First-principles data

Task: estimate the r2SCAN result for Ga5Co2Sc4 in P2/m.
Answer: Drude plasma frequency 3.81 eV, rms Fermi velocity ⟨v_F²⟩^(1/2) 4.34 ×10⁵ m/s, ρλ 16.5 ×10⁻¹⁶ Ω m², minimum plasma frequency 2.72 eV, ωp,max 5.15 eV and resistivity–mean free path product along the best axis 9.48 ×10⁻¹⁶ Ω m²

Task: estimate the r2SCAN result for ThSr2H8 in Immm.
Answer: m*_DOS (electrons) 2.2 mₑ, NC (300 K) 8.2e+19 cm^-3, energy separation between the two lowest conduction bands 1.47 eV, mh* 0.66 mₑ, effective hole mass for density of states calculations 1.3 mₑ and valence-band effective DOS at 300 K 3.9e+19 cm^-3

Q: What does r2SCAN give for Zn3RuLa in P21/m?
A: The worst-axis resistivity scaling figure of merit ρ0 × λ is 38.2 ×10⁻¹⁶ Ω m².

Q: What does HSE06 give for Pd3FeTl2S6 in P-3m1?
A: The theoretical energy band gap is 0.92 eV.

Task: estimate the r2SCAN result for Zn5MgY in Pnma.
Answer: ΔEf -0.32 eV/atom

Q: What does HSE06 give for PtNi in P4/nmm?
A: The theoretical energy band gap is 0.00 eV.
In the lab, Pt0.5Ni0.5 (alloy, disordered fcc, Fm-3m) shows a band gap of 0 eV (a metal, no gap).

Q: What does r2SCAN give for InIrRhTi in F-43m?
A: The average QTAIM atomic volume of Ti is 9.4 Å3, the average QTAIM atomic volume of Rh is 17.9 Å3, the average QTAIM atomic volume of Ir is 21.3 Å3 and the average QTAIM atomic volume of In is 14.2 Å3.

Q: What does HSE06 give for Zn3In2S6 in P3m1?
A: The theoretical energy band gap is 0.77 eV.
In experiments on Zn3In2S6 (P3m1), the optical gap is 2.74 eV (extrapolated as for an indirect gap, at room temperature, by diffuse reflectance, on a powder).

Task: estimate the r2SCAN+U+rVV10 result for CrN2H6F3 in C2/m.
Answer: net magnetization 0.00 Bohr magnetons per atom

Q: What does r2SCAN+rVV10 shifted to the HSE06 gap give for C16H12F3NO2 in P-1?
A: The long-wavelength index of refraction is 1.77, the optical dielectric constant is 3.13, the index of refraction at 589 nm is 1.85, the birefringence in the long-wavelength limit is 0.157, the birefringence at 589 nm is 0.184 and the lowest photon energy with direct absorption coefficient α_dir ≥ 1 μm⁻¹ is 2.45 eV.

Q: What does r2SCAN with spin–orbit coupling give for LiCaPaF8 in I-4?
A: The energy separation of the spin-split valence bands is 11 meV and the spin-splitting energy ΔE (CB) is 8 meV.

Q: What does r2SCAN give for CuMgSi in C2/m?
A: The worst-axis resistivity scaling figure of merit ρ0 × λ is 18.0 ×10⁻¹⁶ Ω m².

Task: estimate the r2SCAN result for PdRh2Ge2 in P4/mbm.
Answer: unscreened free-carrier plasma energy ħω_p 4.35 eV, minimum Drude plasma frequency over polarization directions 3.94 eV, ħω of the lowest plasmon 21.13 eV, Q_LSP (−ε′/ε″) at 633 nm 0.18, solar absorptivity of the opaque material 45 % and visible light transmittance of a 10 nm film 37 %

Q: What does r2SCAN give for AcY2S4 in Cmcm?
A: The Im ε_inter at ħω = 3 eV is 0.37 and the Im ε_inter at ħω = 5 eV is 6.4.

Q: What does r2SCAN+U give for VLiF3 in R3c?
A: The average spin moment ms per V site including the moments it induces is 3 Bohr magnetons.

Q: What does HSE06 give for Ti2Se3 in Cc?
A: The theoretical min. direct gap is 0.82 eV.

Task: estimate the r2SCAN+rVV10 result for BiRhSr2N in P4/mmm.
Answer: average QTAIM atomic volume of Sr 19.2 Å3, average QTAIM atomic volume of Rh 25.6 Å3, average QTAIM atomic volume of Bi 43.0 Å3 and average QTAIM atomic volume of N 14.3 Å3

Q: What does r2SCAN give for MoW6V in Cmmm?
A: The spectral reflectance R(λ) at 450 nm is 53 %, the spectral reflectance R(λ) at 550 nm is 55 %, the spectral reflectance R(λ) at 633 nm is 58 % and the spectral reflectance R(λ) at 650 nm is 58 %.

Q: What does r2SCAN give for Ta2Zr4Ge3C3 in C2/c?
A: The avg. Bader charge (Zr) is 1.66 e, the avg. Bader charge (Ta) is 1.43 e, the avg. Bader charge (Ge) is -1.08 e and the avg. Bader charge (C) is -2.09 e.

Q: What does HSE06 give for IrBr2Cl6 in C2/c?
A: The theoretical min. direct gap is 0.98 eV.

Q: What does r2SCAN give for Cr2TaB6 in P6/mmm?
A: The electric field gradient Vzz at Ta is 9.09 ×10²¹ V/m², the Ta quadrupolar asymmetry parameter ηQ is 0.00, the size of the Ta NMR quadrupolar coupling CQ is 697 MHz, the max. NQR freq. (Ta) is 149 MHz, the electric field gradient Vzz at Cr is 1.58 ×10²¹ V/m² and the Cr quadrupolar asymmetry parameter ηQ is 0.00.

Task: estimate the r2SCAN result for Ti2TaCo3 in P4/mmm.
Answer: Im ε_inter at ħω = 0.5 eV 49, Im ε_inter at ħω = 0.75 eV 30, Im ε_inter at ħω = 1 eV 20, Im ε_inter at ħω = 1.25 eV 16, Im ε_inter at ħω = 1.5 eV 16 and Im ε_inter at ħω = 2 eV 19

Task: estimate the r2SCAN result for Al8Ag3Ba3 in Immm.
Answer: elastic stiffness constant C44 23.9 GPa, elastic stiffness constant C55 36.0 GPa and elastic stiffness constant C66 35.4 GPa

Task: estimate the r2SCAN result for Rh4Sc3Ca in R-3m.
Answer: N(EF) 0.32 per eV per atom

Q: What does r2SCAN+rVV10 give for Ag2CO2Br2 in C2/m?
A: The average volume per atom is 21.9 Å^3/atom.

Q: What does r2SCAN give for niobium diphosphide in C2/m?
A: The color coordinate L* is 74, the CIE a* is 0.00, the CIELAB b* (+ yellow, − blue) is 1 and the CIELAB chroma C* is 1.

Task: estimate the r2SCAN+U result for RhFeSr3O7 in I4mm.
Answer: net magnetization 0.00 Bohr magnetons per atom

Q: What does r2SCAN give for the 119Sn Mössbauer spectrum of SnNi4La in Cmmm?
A: The Sn isomer shift δ (vs. CaSnO3 or SnO2) is 1.56 mm/s, the ΔEQ(Sn) is 0.46 mm/s, the electric field gradient Vzz at Sn is -5.00 ×10²¹ V/m² and the Sn quadrupolar asymmetry parameter ηQ is 0.86.

Task: estimate the r2SCAN result for RhMgSc3 in C2/m.
Answer: NN Sc–Rh separation 2.75 Å and NN Sc–Mg separation 3.07 Å

Task: estimate the r2SCAN+rVV10 result for GaBiTl2O4 in Pmn21.
Answer: ΔEf -1.28 eV/atom

Task: estimate the r2SCAN result for Ag3Au3Ga2 in Cmcm.
Answer: avg. Im ε_inter for λ from 800 to 2500 nm 66

Q: What does r2SCAN give for GdNaGe2O6 in C2/c?
A: The me* is 0.45 mₑ.